Calculated properties

crystal, symmetry, system, functional, remark, volume per atom [Å3/atom], lab value
In8Te2Se5S, No. 156, -, PET-MAD-S 1.6+D3(BJ) (machine-learned potential), -, 30.4, -
rutile titanium(IV) oxide, No. 136, -, AM05, -, 10.4, volume = 10.41 Å³/atom (diffraction)
Ru5Ni3, No. 25, -1.2% biaxial strain in the (001) plane, DFT-PBEsol, -, 12.2, -
GaAlN2, No. 156, -0.5% biaxial strain in the (0001) plane, DFT-PBEsol, -, 10.8, -
Te (tellurium), No. 12, -, PET-MAD-S 1.6 (machine-learned potential), doubtful: it relaxed to a cell whose proportions differ from the given one's by over 8%, 32.5, Te (P3121): volume = 34.00 Å³/atom (diffraction)
NaLiSiH6, F-43m, +0.5% uniaxial strain along [111], DFT-PBE, -, 9.8, -
HfMoO5, No. 6, -1.5% uniaxial strain along [100], PET-OMAD-S+D3(BJ) (machine-learned potential), -, 13.1, -
WAg, No. 221, at 4 GPa, rev-vdW-DF2, -, 16.2, -
Y2OTe2, No. 187, +1% uniaxial strain along [0001], SevenNet-0+D3(BJ) (machine-learned potential), -, 27.2, -
GaB5N3Sb3, No. 187, -, optB88-vdW, -, 16.0, -
GeSi2C2Sn, No. 44, -, DFT-PBEsol, -, 15.0, -
Sc2PCl, Fmmm, at 3 GPa, DFT-PBEsol, -, 18.5, -
Bi2FeAlO6, No. 123, -, DFT (r2SCAN), doubtful, 11.2, -
CeVO3 (cerium(III) vanadium(III) oxide), No. 221, -, MACE-MPA-0 (machine-learned potential), -, 12.1, volume = 11.86 Å³/atom (diffraction)
Au3In2Ag, C2/m, at 2 GPa, PET-OMAD-S (machine-learned potential), -, 18.4, -
Mo, Im-3m, -, DFT-PBE, -, 15.7, volume = 15.58 Å³/atom (diffraction)
Na3Ag2, No. 123, at 4 GPa, DFT (LDA), -, 19.2, -
TaNi3Cu3Ga, Pmmm, -2.4% uniaxial strain along [100], DFT-PBEsol, -, 12.0, -
KLaTi2O6, No. 121, +3% biaxial strain in the (001) plane, DFT-PBEsol, -, 12.2, -
Ni3Ag3Sn2, No. 115, -1% biaxial strain in the (110) plane, PET-OMat-S (machine-learned potential), -, 15.8, -
Cd3SeTe2, No. 8, -1% uniaxial strain along [001], bond-order (force field), -, 31.6, -
NiCu2Al, No. 216, at 3 GPa, EAM (force field), -, 12.7, -
Hf3ZrN4, No. 44, +2% uniaxial strain along [010], PET-OMat-S (machine-learned potential), -, 12.0, -
SnWO5, No. 107, -, PET-MAD-S 1.6 (machine-learned potential), -, 18.4, -
TaGe, R-3m, -, rev-vdW-DF2, -, 19.5, -
PbCaTi2O6, R3m, -, MACE-MPA-0 (machine-learned potential), -, 12.5, -
Ga5Al3Te8, P3m1, -, DFT (LDA), -, 29.0, -
W4S5Se3, P3m1, -3% biaxial strain in the (0001) plane, MACE-MPA-0+D3(BJ) (machine-learned potential), -, 17.9, -
K2S3 (dipotassium trisulfide), No. 36, +1.5% biaxial strain in the (001) plane, WC, -, 26.7, unstrained K2S3 (Cmc21): volume = 27.08 Å³/atom (diffraction)
Ba2CoSe2O6Cl2, No. 58, -1% uniaxial strain along [010], DFT-PBEsol, -, 17.3, "unstrained Ba2CoSe2O6Cl2 (Pnnm): volume = 17.72 Å³/atom (293 K, diffraction)"
HfNBr, Pmmn, at 6 GPa, PBE+D3(BJ), -, 18.7, HfNBr (Pmmn) at ambient pressure: volume = 21.12 Å³/atom (diffraction)
FeCoHfSi2, No. 57, -, DFT-PBE, -, 13.0, -